Computed values

1. Co<sub>2</sub>ZrLaSi<sub>2</sub> [P-3m1], -2% equibiaxial strain in (0001): SevenNet-l3i5 (machine-learned potential) (remark: without LO-TO splitting) highest optical phonon frequency at Γ 307 cm-1
2. CsK2F3 [P-3m1]: DFT-HSE06 (remark: without LO-TO splitting) highest optical phonon frequency at Γ 269 cm-1
3. TaZnLaCaO<sub>6</sub> [Cm]: SevenNet-0+D3(BJ) (machine-learned potential) (remark: without LO-TO splitting) highest optical phonon frequency at Γ 768 cm-1
4. TiSTe [P-6m2]: r²SCAN+D3(BJ) (remark: without LO-TO splitting) highest optical phonon frequency at Γ 364 cm-1
5. GaPd<sub>2</sub>AgSr [I-4m2]: PET-OMAD-S (machine-learned potential) (remark: without LO-TO splitting) highest optical phonon frequency at Γ 189 cm-1
6. AsNS<sub>2</sub>F<sub>6</sub> [C2/m], under an applied pressure of 1.5 GPa: PET-OMat-S+D3(BJ) (machine-learned potential) (remark: without LO-TO splitting) highest optical phonon frequency at Γ 1517 cm-1
7. GaPd<sub>2</sub>Sc [P6<sub>3</sub>/mmc]: DFT-PBEsol (remark: without LO-TO splitting) highest optical phonon frequency at Γ 217 cm-1
8. AuAgZr [I4mm]: PET-OMat-S (machine-learned potential) (remark: without LO-TO splitting) highest optical phonon frequency at Γ 184 cm-1
9. HfPt2Au [P4/mmm]: DFT-HSE06 (remark: without LO-TO splitting) highest optical phonon frequency at Γ 149 cm-1
10. Ga<sub>4</sub>NAs<sub>3</sub> [Amm2]: PET-OMAD-S (machine-learned potential) (remark: without LO-TO splitting) highest optical phonon frequency at Γ 474 cm-1
11. c-boron nitride, uniaxial strain ε = -0.5% along [111]: DFT-r2SCAN (remark: without LO-TO splitting) highest optical phonon frequency at Γ 1057 cm-1 [measured: unstrained BN (zinc blende, F-43m): highest zone-centre phonon 1055 cm⁻¹ (UV Raman)]
12. CdZn6S7 [R3m], +3.6% shear strain between [11-20] and [0001]: Stillinger-Weber (force field) (remark: without LO-TO splitting) highest optical phonon frequency at Γ 468 cm-1
13. Ni3Ag2Bi [P-6m2], on the lattice of Ni3In2Bi: DFT-HSE06 (remark: without LO-TO splitting) highest optical phonon frequency at Γ 218 cm-1
14. CaC2N2Se2 [C2/c]: DFT-PBEsol (remark: without LO-TO splitting) highest optical phonon frequency at Γ 2021 cm-1
15. SnZnPbTe<sub>3</sub> [Imm2], in the unit cell of PbCdSnTe<sub>3</sub>: MACE-MPA-0 (machine-learned potential) (remark: without LO-TO splitting) highest optical phonon frequency at Γ 131 cm-1
16. V<sub>2</sub>Nb<sub>2</sub>CN<sub>3</sub> [P3m1]: PET-MAD-S 1.6 (machine-learned potential) (remark: without LO-TO splitting) highest optical phonon frequency at Γ 675 cm-1
17. CuAuNi<sub>2</sub> [P4/mmm]: DFT-PBEsol (remark: without LO-TO splitting) highest optical phonon frequency at Γ 255 cm-1
18. MgZnO2 [I41/amd], -1.6% uniaxial strain along [001]: DFT-PBEsol (remark: without LO-TO splitting) highest optical phonon frequency at Γ 523 cm-1
19. Cu<sub>4</sub>Ti<sub>3</sub> [I4/mmm], +2% biaxial strain in (001), no Poisson relaxation: DFT-PBEsol (remark: without LO-TO splitting) highest optical phonon frequency at Γ 305 cm-1
20. magnesite (MgCO3) [R-3c], at 5 GPa: DFT-r2SCAN (remark: without LO-TO splitting) highest optical phonon frequency at Γ 1483 cm-1 [measured: MgCO3 (R-3c) at ambient pressure: highest zone-centre phonon 1446 cm⁻¹ (single crystal, Raman)]
21. Al<sub>2</sub>RaH<sub>6</sub> [R3m]: DFT-r2SCAN (remark: without LO-TO splitting) highest optical phonon frequency at Γ 1778 cm-1
22. OsNaKO<sub>4</sub> [I-4]: MACE-MPA-0 (machine-learned potential) (remark: doubtful: it relaxed to a cell whose proportions differ from the given one's by over 8%; without LO-TO splitting) highest optical phonon frequency at Γ 863 cm-1
23. ZnCaBa<sub>2</sub>C<sub>4</sub>O<sub>12</sub> [Pm]: DFT-PBEsol (remark: without LO-TO splitting) highest optical phonon frequency at Γ 1561 cm-1
24. GaTlMg<sub>2</sub>Li<sub>2</sub>O<sub>6</sub> [C2], +1.5% equibiaxial strain in (001): r²SCAN+D3(BJ) (remark: without LO-TO splitting) highest optical phonon frequency at Γ 592 cm-1